Simulation summary

Task: estimate the DFT-r2SCAN result for orthorhombic lithium barium oxide Li₂BaO₂ (Pnma).
Answer: density 4.86 g/cm³, energy above competing phases 83 meV/atom and cohesive energy 4.39 eV/atom

Task: estimate the TASK result for monoclinic ordered SrMg₀.₅Zn₀.₅F₄ (Cm).
Answer: calculated band gap 7.90 eV

Q: What does r²SCAN+rVV10 give for cubic Ca-Pb compound CaPb₃ (Pm3̄m)?
A: The volume is 29.0 Å³/atom.
In the lab, it shows a volume of 29.25 Å³/atom (diffraction).

Task: estimate the HSE (33% exact exchange) defect energies in mass action result for SnS with 10^18.85 sodium dopant atoms per cubic centimetre, synthesized at 300 °C with the anion share set to 1.
Answer: log10 of the holes per cm³ 18.85, log10 of the compensating charge per cm³ 12.73, log10 of the solubility per cm³ 19.01 and supersaturation -0.0381 eV

Task: estimate the r²SCAN+rVV10 result for hexagonal Au-Pb-Sn compound AuPbSn (P6₃mc).
Answer: bulk modulus 55 GPa, shear modulus 11 GPa and Young's modulus 30 GPa

Task: estimate the DFT-PBE result for the (001) facet of tetragonal Pt-Cu compound PtCu (P4/mmm).
Answer: surface energy 1.75 J/m2

Task: estimate the r²SCAN+rVV10 result for the (001) surface of LuAcSi (I4/mmm).
Answer: work function 2.72 eV

Task: estimate the DFT-r2SCAN result for the (111) facet of beta-NbRu.
Answer: surface energy 2.28 J/m2

Q: What does r²SCAN+rVV10 give for cubic CaSiO3 perovskite (Pm-3m)?
A: The density is 4.26 g/cm³, the energy above competing phases is 152 meV/atom and the cohesive energy is 6.28 eV/atom.
Experimentally, it has a density of 4.258 g/cm³ (cubic perovskite, zero-pressure value from Birch-Murnaghan fit to high-pressure data, diamond-anvil X-ray diffraction).

Task: estimate the r²SCAN+rVV10 result for rhombohedral copper titanium tantalum sulfide CuTi₂TaS₆ (R3̄).
Answer: formation energy -1.28 eV/atom

Task: estimate the DFT-r2SCAN result for rhombohedral Ac-Pd-Al compound AcPd₂Al (R3̄m).
Answer: magnetic moment 0.00 μB/atom

Q: What does DFT-r2SCAN give for orthorhombic iron thallium arsenide Fe₂TlAs₂ (Cmcm)?
A: The density is 7.23 g/cm³, the energy above competing phases is -9 meV/atom and the cohesive energy is 3.52 eV/atom.

Task: estimate the DFT-r2SCAN result for cubic Dy-Zr-Ga compound DyZrGa₆ (Fm3̄m).
Answer: volume 18.0 Å³/atom

Q: What does r²SCAN+rVV10 give for the (001) surface of Ba3Al2Si2 (Immm)?
A: The surface energy is 0.42 J/m2.

Q: What does DFT-PBEsol give for fourfold F beside Y in HfO2, 2 nm on 1.4 nm of SiO2?
A: The equivalent oxide thickness is 1.85 nm.

Q: What does DFT-r2SCAN give for CsCl-type TiZn?
A: The formation energy is -0.23 eV/atom.

Task: estimate the DFT-r2SCAN result for tetragonal ScIn(PO₄)₂ (I4̄m2).
Answer: volume 10.8 Å³/atom

Q: What does r²SCAN+rVV10 give for tetragonal barium hafnium sulfide Ba₂HfS₄ (I4/mmm)?
A: The volume is 27.3 Å³/atom.

Task: estimate the DFT-HSE06 result for tetragonal zinc indium gallium sulfide ZnInGaS₄ (I4̄).
Answer: calculated band gap 3.02 eV

Task: estimate the DFT-r2SCAN result for tetragonal lanthanum ruthenium germanide LaRuGe (P4/nmm).
Answer: density 7.80 g/cm³, energy above competing phases -23 meV/atom, cohesive energy 5.45 eV/atom and states at Fermi level 0.81 per eV per atom

Q: What does our DFT code (PBEsol) give for the Si supercell with 1 B inserted, 3 Si deleted and a net charge of −2 (structure no. 908150)?
A: The energy from the start is -1.24 eV.

Q: What does HSE06, with the vacuum from r²SCAN+rVV10 give for the (0001) facet of trigonal lithium lead zinc chloride Li₂PbZn₃Cl₁₂ (P3̄1m)?
A: The ionisation energy by HSE06 is 8.89 eV and the electron affinity by HSE06 is 6.14 eV.

Q: What does DFT-HSE06 give for monoclinic NbO₂I (P2₁/m)?
A: The calculated band gap is 1.72 eV.

Task: estimate the G0W0 from r²SCAN result for trigonal Y₂BrF₅ (P3̄).
Answer: least direct gap by G0W0 from r2SCAN 8.15 eV and excess of the least direct gap over the band gap by G0W0 from r2SCAN 0.00 eV

Q: What does rev-vdW-DF2 give for the (010) facet of orthorhombic NaTl₃OBr₂ (Imm2)?
A: The surface energy is 0.05 J/m2.

Task: estimate the DFT-PBE result for the (112) facet of tetragonal lanthanum aluminum germanide (LaAlGe) (I4₁md).
Answer: surface energy 0.84 J/m2

Task: estimate the DFT-r2SCAN result for a neutral Ag vacancy in orthorhombic lithium silver oxide Li₃AgO₂ (Ibam) (Ag-rich).
Answer: formation energy -0.02 eV

Q: What does DFT-r2SCAN give for tetragonal beryllium sulfate (BeSO₄) (I4̄)?
A: The mean surface energy of the equilibrium shape is 0.59 J/m², the share of the equilibrium shape on its main form of face is 62 %, the flatness of the equilibrium shape is 1, the elongation of the equilibrium shape is 1.14, the sphericity of the equilibrium shape is 0.90 and the formation energy of a 5 nm particle is -1.922 eV per atom.

Q: What does r²SCAN+rVV10 give for the (100) surface of BaPb2O5 (C2/c)?
A: The surface energy is 0.62 J/m2.

Q: What does VASP (PBEsol) give for BAs with 10^19.25 beryllium dopant atoms per cubic centimetre, synthesized at 850 °C with the anion share set to 1 (remark: an upper limit)?
A: The log10 of the compensating charge per cm³ is 12.

Task: estimate the DFT-r2SCAN result for tetragonal Mg-Rh-Tl-Sn compound Mg₃Rh₈Tl₄Sn₃ (P4/mmm).
Answer: volume 17.6 Å³/atom

Q: What does VASP (PBE, k-mesh) give for NV⁻ in strained 3C-SiC with ε = (−1.5, −1.5, 0)%?
A: The zero-phonon line is 1.052 eV, the Huang-Rhys factor S is 1.42 and the radiative lifetime is 77.1 ns.